Simulation summary

Pb2NbO2(SeO3)2Cl [No. 4] by revTPSS -> lattice constant a 8.674 Å, lattice constant b 5.444 Å, lattice constant c 10.831 Å, cell angle β 112.17 degrees
TmPt3 [Pm-3m] by r2SCAN0 (remark: 4f moments left out) -> net magnetic moment 0.0 μB per atom
chalcopyrite cadmium tin diarsenide, on the r2SCAN+rVV10 structure by mTASK -> calculated least direct gap 0.50 eV [experimental value: band gap = 0.26 eV]
8H hexagonal perovskite LiBa4Ta3O12 by HSE06+D3 -> formation energy -3.2 eV per atom
rhombohedral bismuth(III) iodide by r2SCAN0 -> volume 46 Å³ per atom [experimental value: volume = 42.23 Å³/atom (diffraction)]
Sc2Al [No. 194] by optB88-vdW -> volume 21 Å³ per atom
MgFe2O4 [Imma] by RPBE -> isotropic shear modulus 69.4 GPa, isotropic Young's modulus 180 GPa, isotropic Poisson's ratio 0.296 [experimental value: MgFe2O4 (alloy, Fd-3m): shear modulus = 80.1 GPa (ultrasonics at 300 MPa)]
PrAlO3 (praseodymium orthoaluminate) [No. 167] by HSE06+D3 -> electronic permittivity 4.13
GdFe3(BO3)4 (gadolinium ferroborate) [No. 155] by GGA-PBE -> spin moment of Fe 3.78 μB
ZnCr2Se4 [No. 227] by optB86b-vdW -> volume 21 Å³ per atom
VCl3 (vanadium trichloride) [No. 148] by LAK -> volume 23 Å³ per atom [experimental value: volume = 22.62 Å³/atom (diffraction)]
zinc aluminate spinel [No. 227], on the r2SCAN structure by LAK -> calculated least direct gap 5.01 eV
InP (indium monophosphide) by HSE (remark: of the electrons alone, at long wavelengths) -> refractive index 3.02, birefringence 0.000 [experimental value: refractive index = 3.1]
AgBiP2Se6 [R-3], on the r2SCAN+rVV10 structure by evGW0 -> calculated least direct gap 2.35 eV [experimental value: smallest direct gap = 1.67 eV (at 20 K, by thermoreflectance, on a thin flake)]
AsI3 (arsenous iodide) [No. 148] by HSEsol -> volume 38 Å³ per atom [experimental value: volume = 40.19 Å³/atom (diffraction)]
La3Ni [No. 62] by BEEF-vdW -> volume 31 Å³ per atom
LaCuOS (lanthanum copper oxysulfide) [No. 129] by optB86b-vdW -> lattice constant a 3.971 Å, lattice constant c 8.432 Å [experimental value: a = 3.996, c = 8.517 Å (powder, X-ray diffraction)]
vysotskite (palladium monosulfide) by r2SCAN+D3 -> formation energy -0.5 eV per atom [experimental value: formation enthalpy = -75 kJ/mol]
Na2CdGe2Se6 [Cc] by BLYP (remark: it relaxed far from the starting structure) -> volume 32 Å³ per atom [experimental value: volume = 27.11 Å³/atom (296 K, diffraction)]
cubic uranium(IV) oxide by BLYP -> bulk modulus 188 GPa [experimental value: bulk modulus = 210 GPa (angle-dispersive high-pressure XRD)]
BaFeSi4O10 [P4/ncc] by MS2 -> elastic constant C33 94.0 GPa, elastic constant C44 17.2 GPa, elastic constant C66 43.6 GPa
zircon-type neodymium orthovanadate by r2SCAN+D4 -> formation energy -3.3 eV per atom
NaCl-type terbium(III) nitride by optB88-vdW -> lattice constant a 4.934 Å [experimental value: a = 4.933 Å (NaCl type)]
BaEu2ZnO5 [No. 62] by PBE0 (remark: of the electrons alone, at long wavelengths) -> refractive index 2.04, birefringence 0.0269